Tl2SiF6 [Fm-3m]; r2SCAN; calculated band gap: 5.37 eV
Hf₁₁GaN₁₂ [P-6m2], compare: mixture; LDA; volume in LDA: 11.51 Å³ per atom; formation energy in LDA: -1.952 eV per atom
CaAl2Si2 [P-3m1], (10-11) surface; PBE; work function: 3.68 eV
Sr3Ti2Ta2O12 [R32]; r2SCAN; magnetic moment: 0.00 μB per atom
InZnIO₆ [P4₂nm]; HSE06; calculated band gap: 2.45 eV
S in Al41In7N48; our DFT code (r2SCAN, Freysoldt); (+/−) depth: -0.504 eV; optical ionisation energy: 0.439 eV
Sc₆LiK₅Cl₁₂F₁₂ [P2₁]; HSE06; calculated band gap: 6.03 eV
H in Ir containing 50 ppm Ti at 555 °C and −1.5 GPa; PBE with harmonic solubility and trapping (remark: positive pressure is hydrostatic tension); log10 of the apparent Sieverts' constant in mol/(m³ Pa^½): -6.01
CuGaCl4 [C2221]; r2SCAN; formation energy: -1.09 eV per atom
Au₃Zr₄Na₂(001) surface [I4/mmm]; r2SCAN+rVV10; work function: 3.08 eV
−2% strained Ru(0001) with a surface layer of Rh and a subsurface layer of Ni (T = 190 °C); VASP (RPBE); d-band centre: -1.55 eV; lowest exchange energy with the second layer: -0.17 eV; CO adsorption energy: -1.63 eV; C-O stretch of atop CO: 2040 cm⁻¹
HfSiO4 [I41/amd]; r2SCAN; volume: 10.8 Å³ per atom; vs lab value: volume 10.73 Å³/atom (diffraction)